First-principles data

We ran HSE on AcGaF6 [#166] (P = 8 GPa) and found that its computed VBM–CBM gap is 9.0 eV.

When Cu2In2Te3S [#5] is calculated with GGA-PBEsol (remark: doubtful: the gap is so narrow that the bands may be crossed or inverted), the computed VBM–CBM gap is 0.1 eV.

When Ta6O [C2/m] (+2.4% biaxial strain in the (001) plane) is calculated with HSE12s+SOC, the computed VBM–CBM gap is 0.0 eV.

When HfSnGe2O8 [#65] is calculated with mBJ, the computed VBM–CBM gap is 3.7 eV.

When Na3LuO3 [Pm-3m] is calculated with r²SCAN, the computed VBM–CBM gap is 2.0 eV.

When In2O3 [C2/m] is calculated with LC-ωPBE, the computed VBM–CBM gap is 7.6 eV. When In2O3 (bixbyite, Ia-3) is measured, the band gap is 2.7 eV (indirect, from optical absorption, approximate).

We ran LC-ωPBE on full-Heusler TaFe2Al [Fm-3m] and found that its computed VBM–CBM gap is 6.4 eV.

When Hg2STe [#156] is calculated with HSE, the computed VBM–CBM gap is 0.0 eV.

We ran HSE on BaMg2Si2 [#139] and found that its computed VBM–CBM gap is 0.0 eV.

We ran N12 on Ga3P2Sb [#119] (P = 6 GPa) and found that its computed VBM–CBM gap is 0.7 eV. In experiments on Ga3P2Sb (alloy, F-43m), the band gap is 1.7 eV (film, spectroscopic ellipsometry).

We ran HSE on PbGe3 [R3m] (on the lattice of SnGe3) and found that its computed VBM–CBM gap is 0.0 eV.

When Cd3ZnO4 [Pm] (+5.4% shear strain between [001] and [010]) is calculated with SOGGA11-X, the computed VBM–CBM gap is 3.2 eV. Experimentally, unstrained Cd3ZnO4 (alloy, Fm-3m) has an optical gap of 2.8 eV.

We ran HISS on Ga3AlNSb2As [#6] and found that its computed VBM–CBM gap is 0.0 eV.

We ran B3LYP on K2ZnGeCl6 [#146] (biaxial ε_∥ = -1.5%, (10-10) plane) and found that its computed VBM–CBM gap is 5.2 eV.

When HfPtAl [#194] is calculated with HISS, the computed VBM–CBM gap is 0.0 eV.

We ran GGA-PBEsol on B2 MgAg and found that its computed VBM–CBM gap is 0.0 eV. As measured, it has a band gap of 0 eV (metallic, no gap).

When Be2CuInS4 [#121] is calculated with GW (G0W0@PBEsol), the computed VBM–CBM gap is 2.5 eV.

When HgIn2Te4 [#111] is calculated with HSE, the computed VBM–CBM gap is 1.3 eV. Experiment gives HgIn2Te4 (I-4) a band gap of 0.86 eV.

When PdNiSn2 [P4/mmm] is calculated with LDA, the computed VBM–CBM gap is 0.0 eV.

We ran r²SCAN on Ag2TlBiCl6 [#146] and found that its computed VBM–CBM gap is 3.0 eV.

When In5PAsSb3 [#44] (P = 1 GPa) is calculated with r²SCAN (remark: doubtful: the gap is so narrow that the bands may be crossed or inverted), the computed VBM–CBM gap is 0.1 eV.

We ran WC on IrPd3Zn4 [#123] and found that its computed VBM–CBM gap is 0.0 eV.

We ran LDA on MgZrIrIn [#216] and found that its computed VBM–CBM gap is 0.7 eV.

When Cu2CrS4 [#111] is calculated with N12-SX, the computed VBM–CBM gap is 1.2 eV.